intermetallic Co6CuAg (Pmm2, #25) (at 2.5 GPa) was studied in DFT (r2SCAN), where its unit-cell parameter a equals 4.099 Å, its lattice constant b equals 5.157 Å, its c equals 4.384 Å, its ρ equals 9.408 g/cm^3, its average distance from each atom to its closest neighbor equals 2.446 Å and its d_min(Co–first shell) equals 2.387 Å. Within DFT (PBEsol), the indium aluminum arsenide InAl2As3 (Imm2, #44) ([001] axis strained uniaxially by +1%) is found to have a unit-cell parameter a of 4.094 Å, a lattice constant b of 12.28 Å, a c of 5.870 Å, a ρ of 4.430 g/cm^3, an average distance from each atom to its closest neighbor of 2.484 Å and a d_min(As–first shell) of 2.456 Å. ordered InP0.5As0.5 (P-3m1, #164) (P-3m1-ordered, unlike-pair fraction 25%) was studied in DFT (r2SCAN), where its unit-cell parameter a equals 3.924 Å, its c equals 26.63 Å, its ρ equals 6.277 g/cm^3 and its average distance from each atom to its closest neighbor equals 2.791 Å. Cd6S5Se (R3m) was studied in DFT (r2SCAN), where its unit-cell parameter a equals 4.191 Å, its c equals 61.55 Å, its ρ equals 4.861 g/cm^3, its average distance from each atom to its closest neighbor equals 2.556 Å, its d_min(Se–first shell) equals 2.621 Å and its distance from Se to its farthest first-shell neighbor equals 2.655 Å. α-MoO3 (Pnma, #62) was studied in rev-vdW-DF2, where its unit-cell parameter a equals 14.14 Å, its lattice constant b equals 3.703 Å, its c equals 3.902 Å, its ρ equals 4.680 g/cm^3 and its average distance from each atom to its closest neighbor equals 1.770 Å. In the lab, it shows a = 13.853, b = 3.696, c = 3.961 Å (293 K, diffraction, on the paper's own axes) and a density of 4.7 g/cm³ (given as relative density). Within DFT (PBEsol), intermetallic Np2Rh2Sn (P4/mbm, #127) is found to have a unit-cell parameter a of 7.443 Å, a c of 3.569 Å, a ρ of 13.42 g/cm^3, an average distance from each atom to its closest neighbor of 2.765 Å, a d_min(Rh–first shell) of 2.736 Å and a distance from Rh to its farthest first-shell neighbor of 2.909 Å. Within DFT (PBEsol), intermetallic U4Ir4TlIn (P4/m, #83) is found to have a unit-cell parameter a of 7.652 Å, a c of 3.432 Å, a ρ of 16.86 g/cm^3, an average distance from each atom to its closest neighbor of 2.797 Å, a d_min(In–first shell) of 2.951 Å and a distance from In to its farthest first-shell neighbor of 3.432 Å. C26H26S2 (P-1, #2) (at 3 GPa) was studied in r2SCAN+D3(BJ), where its unit-cell parameter a equals 4.200 Å, its lattice constant b equals 8.938 Å, its c equals 11.55 Å, its ρ equals 1.595 g/cm^3, its average distance from each atom to its closest neighbor equals 1.166 Å and its d_min(C–first shell) equals 1.078 Å. In experiments on C26H26S2 (P-1), a = 4.584, b = 9.223, c = 12.488 Å (single crystal, 120 K, single-crystal X-ray diffraction, on the paper's own axes). Within DFT (r2SCAN), ScInSi2O7 (Imma, #74) (-2% (001) biaxial strain) is found to have a unit-cell parameter a of 6.453 Å, a lattice constant b of 6.556 Å, a c of 9.474 Å, a ρ of 5.435 g/cm^3, an average distance from each atom to its closest neighbor of 1.834 Å and a d_min(Si–first shell) of 1.748 Å. Ga3Al3P2Sb4 (Cm) was studied in DFT (r2SCAN), where its unit-cell parameter a equals 7.257 Å, its lattice constant b equals 12.56 Å, its c equals 7.262 Å, its ρ equals 4.463 g/cm^3, its average distance from each atom to its closest neighbor equals 2.486 Å and its β (conventional cell) equals 109.4 degrees. Within HSE06+D3, SiCl4 (I-43m, #217) (remark: doubtful: two programs disagree under rev-vdW-DF2) is found to have a unit-cell parameter a of 7.151 Å. Within DFT (r2SCAN), intermetallic Sc5IrIn4 (P4/mmm, #123) (-1% (001) biaxial strain) is found to have a unit-cell parameter a of 3.180 Å, a c of 20.93 Å, a ρ of 6.876 g/cm^3, an average distance from each atom to its closest neighbor of 3.022 Å, a d_min(In–first shell) of 3.115 Å and a distance from In to its farthest first-shell neighbor of 3.208 Å. HgZnS2 (R3m) was studied in DFT (PBEsol), where its unit-cell parameter a equals 3.956 Å, its c equals 19.66 Å, its ρ equals 6.170 g/cm^3 and its average distance from each atom to its closest neighbor equals 2.376 Å. Sn2Ge3C (P3m1, #156) was studied in DFT (r2SCAN), where its unit-cell parameter a equals 3.967 Å, its c equals 9.884 Å, its ρ equals 5.761 g/cm^3 and its average distance from each atom to its closest neighbor equals 2.296 Å. Within hybrid DFT (HSE06), In2Al3AsP4 (R3m) (-0.8% biaxial strain in the (0001) plane) is found to have a unit-cell parameter a of 3.981 Å, a c of 49.60 Å, a ρ of 3.728 g/cm^3, an average distance from each atom to its closest neighbor of 2.417 Å, a d_min(In–first shell) of 2.494 Å and a distance from In to its farthest first-shell neighbor of 2.554 Å. CuGaSi2O6 (R3, #146) (at 20 GPa) was studied in hybrid DFT (HSE06), where its unit-cell parameter a equals 4.650 Å, its c equals 13.18 Å, its ρ equals 5.763 g/cm^3, its average distance from each atom to its closest neighbor equals 1.769 Å, its d_min(Ga–first shell) equals 1.893 Å and its distance from Ga to its farthest first-shell neighbor equals 2.050 Å.